Computed values

Formula & Symmetry & System & Method & Result & experiment \\
\hline
SmCuS2 & P21/c & - & r²SCAN & volume 19 Å3/atom & volume = 19.29 Å³/atom (diffraction) \\
hexagonal lithium antimonide & - & - & HSE & volume 19 Å3/atom & volume = 19.88 Å³/atom (diffraction) \\
aluminum antimonate & I41md, no. 109 & - & r²SCAN & ε_∞ 3.67; lowest optical phonon frequency at Γ 159 1/cm; highest zone-centre vibrational frequency including the LO shift 831 1/cm; mean polar phonon frequency 354 1/cm & - \\
Hg2I2ClF & Cm & - & rev-vdW-DF2 & theoretical density 6.45 g/cm3 & - \\
alpha-V2O5 & Pmmn & - & r²SCAN & ε_∞ 5.26 & electronic permittivity = 4 \\
MgTiAl2 & P4/mmm, no. 123 & - & GGA-PBEsol & volume 17 Å3/atom & - \\
thorium digermanide & Cmcm, no. 63 & - & r²SCAN & theoretical density 8.86 g/cm3; E_hull (compound itself excluded from the hull) 23 meV atom⁻¹; atomization energy per atom 5.22 eV/atom; Fermi-level density of states 0.33 per eV per atom & density = 8.64 g/cm³ (ZrSi2 type, pycnometry) \\
Cs2Ni3S4 & Fmmm & - & r²SCAN & volume 25 Å3/atom & - \\
MoBe3B2 & P6/mmm, no. 191 & - & r²SCAN & theoretical density 4.95 g/cm3; atomization energy per atom 4.93 eV/atom; Fermi-level density of states 0.296 per eV per atom & - \\
HfH2Br2 & P-4m2, no. 115 & - & optB86b-vdW & ΔH_f -0.8 eV/atom & - \\
Rb4Te & R-3m, no. 166 & - & rev-vdW-DF2 & total magnetic moment per atom 0.0 Bohr magnetons per atom & - \\
InAlSe2S & R3m & - & r²SCAN & calculated smallest direct band-gap energy E_g,dir 1.21 eV & - \\
Th2ReTc2Al & Cmcm, no. 63 & - & linear response in r²SCAN & dimensionless e-ph coupling constant 0.74 & - \\
CaPd2Ge2 & P4/nmm, no. 129 & - & r²SCAN & solar absorptance α_s (flat surface) 30 %; LSPR quality factor −ε′/ε″ (λ = 633 nm) 1.12; reflectance (633 nm) 72 %; visible light transmission (VLT) at 10 nm film thickness 42 %; reflectivity difference ΔR between polarisations at λ = 633 nm 1 points & - \\
Li4Mg2AlSi & P-4m2, no. 115 & - & r²SCAN & ΔH_f -0.2 eV/atom & - \\
barium tellurite & R3m, no. 160 & - & GGA-PBE & ΔH_f -1.8 eV/atom & - \\
LuNiSi & Pnma, no. 62 & - & r²SCAN, for the best-conducting or the mean polarisation & ħω_p of the lowest plasmon (most conductive polarisation or polarisation average) 16.85 eV & - \\
YPd2Be2 & I4/mmm, no. 139 & - & r²SCAN & electrical resistivity due to phonon scattering at 300 K in the direction of highest conductivity, calculated with r²SCAN 11.46 μΩ cm; resistivity anisotropy ρ_max/ρ_min (r2SCAN) 1.4; electrical resistivity due to phonon scattering at 77 K, calculated with Ziman's formula and the r2SCAN functional 1.84 μΩ cm; relative temperature coefficient of the electron-phonon resistivity, d(ln ρ)/dT, at 300 K 0.40 % per K; Drude momentum relaxation time at T = 300 K calculated with r²SCAN 11.2 fs; r2SCAN plasma frequency 5.55 eV & - \\
Rb4K6Tl5Cl15 & Immm, no. 71 & - & r²SCAN+rVV10 & lowest optical phonon frequency at Γ 19 1/cm; highest zone-centre vibrational frequency including the LO shift 201 1/cm; Pekar factor 1/ε_∞ − 1/ε_0 0.247 & - \\
LiAs & P212121 & - & r²SCAN & ΔH_f -0.6 eV/atom & - \\
SrIn2Se2 & R-3m, no. 166 & - & r²SCAN+rVV10 & total magnetic moment per atom 0.0 Bohr magnetons per atom & - \\
Na5CaGeSb & P-6m2 & - & r²SCAN & volume 28 Å3/atom & - \\
strontium tetrasulfide & C2, no. 5 & - & r²SCAN & total magnetic moment per atom 0.0 Bohr magnetons per atom & - \\
Li2ZrTeO6 & R3, no. 146 & - & r²SCAN+rVV10 & theoretical density 5.14 g/cm3; E_hull (compound itself excluded from the hull) -5 meV atom⁻¹; atomization energy per atom 5.24 eV/atom & - \\
SnICl & Pnma, no. 62 & - & optB86b-vdW & volume 31 Å3/atom & - \\
germanium dioxide & I-4m2, no. 119 & gap: G0W0 & the Bethe-Salpeter equation (on r²SCAN's bands) & S_1 exciton binding energy (BSE) 1.133 eV; energy of the first bright exciton relative to the lowest singlet exciton 200 meV; total oscillator strength per unit volume of the lowest-energy bright exciton 0.20 per nm³; polarization-maximized oscillator strength of the lowest bright excitonic transition 0.6 per nm³; E(S_1) − E(T_1) 320.1 meV & - \\
boric acid & R-3, no. 148 & - & HSE & calculated smallest direct band-gap energy E_g,dir 8.38 eV & - \\
Na2AuSb & Cmcm & - & HSE & calculated bandgap 0.7 eV & - \\
NaSnN & P63mc, no. 186 & - & r²SCAN+rVV10 & theoretical density 5.01 g/cm3; E_hull (compound itself excluded from the hull) -26 meV atom⁻¹; atomization energy per atom 3.36 eV/atom & - \\
K2MgPd2 & P4/nmm, no. 129 & - & r²SCAN & ΔH_f -0.2 eV/atom & - \\
CaMnZnAs2 & P3m1, no. 156 & - & r²SCAN & theoretical density 4.86 g/cm3; E_hull (compound itself excluded from the hull) 6 meV atom⁻¹; atomization energy per atom 3.36 eV/atom & - \\
Y(OH)2Br & P21/m, no. 11 & - & rev-vdW-DF2 & theoretical density 4.43 g/cm3; E_hull (compound itself excluded from the hull) -35 meV atom⁻¹ & - \\